Simulation summary

- Sr2Pt4Ga3Sb [P-4m2], neutral Sb-on-Ga antisite (4-fold site), 30-atom cell: HSE12s DOS near EF (about ±0.4 eV) 0.322 states/eV per atom
- monoclinic Cu4SiGeTe6 [Cm, No. 8]: DFT-PBEsol average volume per atom 26 Å³/atom
- orthorhombic Cu2GeSeTe2 [Imm2, No. 44]: PET-OMat-S (machine-learned potential) lowest zone-centre optic mode frequency (negative when imaginary) 47.89 cm⁻¹
- monoclinic TaNb3Al12 intermetallic [P2/m, No. 10], germanium incorporated on the aluminum sublattice (Ge_Al) (site 1 of 6), site fraction 1/24: r²SCAN-L DOS near EF (about ±0.4 eV) 0.209 states/eV per atom
- trigonal lanthanum yttrium copper oxide LaYCu2O4 [P-3m1, No. 164], (11-20) facet, 7.3 Å thick film: MACE-MPA-0 (machine-learned potential) surface formation energy 0.8 J m-2
- LaOBr, (101) film, about 14 Å thick, with Y for the outermost La: DFT-HSE06 valence band maximum below the vacuum level 5.6 eV
- orthorhombic Hf2VRh5 intermetallic [Pbam, No. 55], zirconium incorporated on the hafnium sublattice (Zr_Hf), site fraction 1/8: TASK DOS near EF (about ±0.4 eV) 0.605 states/eV per atom
- trigonal Y2Pt3PdGa2 intermetallic [P3m1, No. 156], neutral missing yttrium atom (v_Y) (next to 6 Ga, 1 Pd and 7 Pt), 32-atom supercell, elemental reference states: PET-MAD-S 1.6 (machine-learned potential) formation enthalpy 4.9 eV
- Ca2Nb3O8 [C2/m]: r²SCAN+SOC DOS near EF (about ±0.4 eV) 0.279 states/eV per atom
- Zr3IrGa5 [P31m], neutral Ga vacancy (12-fold site), 27-atom cell: DFT-r2SCAN mean outward displacement of first-shell atoms from the defect site -0.045 Å, maximum host-atom displacement Δr_max 0.178 Å
- monoclinic lutetium pyrogermanate (Lu2Ge2O7) [C2/m, No. 12]: DFT-PBEsol average volume per atom 14 Å³/atom [measured: Lu2Ge2O7 (P41212): volume 12.43 Å³/atom (diffraction)]
- Ba5Ga2Sb [Fmmm], La substituting for Ba (4-fold site), 1 in 20: DFT-HSE06 DOS near EF (about ±0.4 eV) 0.716 states/eV per atom